Simulation summary

crystal & symmetry & case & theory & volume [A^3/atom] & measured \\
\hline
GaScAlInN4 & Cm & - & LDA & 10.2 & - \\
Ta2HfW2C5 & C2/m & - & PET-OMAD-S (machine-learned potential) & 10.9 & - \\
MgZnO2 & No. 166 & +1% [1-100] uniaxial strain & PET-OMAD-S (machine-learned potential) & 9.6 & - \\
LaTiSi2 & No. 31 & - & LDA & 18.7 & - \\
W2MoO9 & No. 65 & biaxially strained by -2% in the (001) plane & PET-MAD-S 1.6 (machine-learned potential) & 14.3 & - \\
ZrSnS2Se2 & No. 8 & - & LDA & 23.0 & - \\
Pb2HfZrO6 & No. 225 & - & MACE-MPA-0 (machine-learned potential) & 14.6 & - \\
Zn6SSe4Te & No. 156 & - & PBEsol & 22.8 & - \\
SiO2 & Cc & - & non-SCC DFTB (tight binding) & 14.3 & volume = 14.65 Å³/atom (diffraction) \\
LaCu2Sn2 & No. 129 & +1.5% [001] uniaxial strain & PET-MAD-S 1.6 (machine-learned potential) & 21.4 & unstrained LaCu2Sn2 (P4/nmm): volume = 20.94 Å³/atom (diffraction) \\
NiW2 & No. 225 & - & EAM (force field) & 16.9 & - \\
Mo2Pt3Pd & No. 25 & - & PBEsol & 14.8 & - \\
HgFeAl4Se8 & No. 216 & - & PBE & 22.8 & - \\
Ti2Ni & No. 227 & under 6 GPa pressure & MEAM (force field) & 14.0 & Ti2Ni (Fd-3m) at ambient pressure: volume = 15.11 Å³/atom (diffraction) \\
Mg2Cl3Br & No. 156 & - & PBE+D3(BJ) & 23.1 & - \\
LiNbSe3 & No. 167 & under 4 GPa pressure & PET-MAD-S 1.6 (machine-learned potential) & 21.3 & - \\
CaRu2ZrO6 & R32 & - & MACE-MPA-0 (machine-learned potential) & 11.3 & - \\
Si3Se2O4 & No. 5 & - & MACE-MPA-0 (machine-learned potential) & 18.2 & - \\
GeSi3C3Sn & No. 156 & - & LDA & 13.7 & - \\
Sn2GeSiO8 & No. 65 & +2.4% [001] uniaxial strain & PBEsol & 10.4 & - \\
lithium strontium orthosilicate & No. 152 & - & rigid-ion Morse (force field) & 11.7 & - \\
defect chalcopyrite ZnGa2Te4 & I-4 & - & PET-OMAD-S+D3(BJ) (machine-learned potential) & 28.0 & - \\
alpha-pentatantalum trisilicide & No. 140 & Fmmm input geometry & PBEsol & 15.6 & volume = 15.44 Å³/atom (diffraction) \\
alane & No. 167 & biaxially strained by -1.5% in the (10-10) plane & PBEsol & 7.8 & unstrained AlH3 (Pnnm): volume = 9.52 Å³/atom (293 K, diffraction) \\
CaSrTi2O6 & No. 38 & - & MACE-MPA-0 (machine-learned potential) & 12.2 & - \\
Al2PAs & No. 160 & - & LDA & 21.2 & - \\
K2CoSiO4 & No. 7 & - & PBE+U & 15.4 & - \\
α-sodium disulfide & - & - & PBE+D3(BJ) & 21.6 & NaS (R-3m): volume = 26.23 Å³/atom (diffraction) \\
PtPdSi & No. 119 & - & r²SCAN & 15.3 & - \\
Cs2PbGeI6 & No. 123 & under 1.5 GPa pressure & PBE & 44.7 & - \\
strontium aluminum niobate & No. 123 & - & MACE-MPA-0 (machine-learned potential) & 12.5 & - \\
Co2HfSiGe & No. 57 & - & PBE & 13.6 & - \\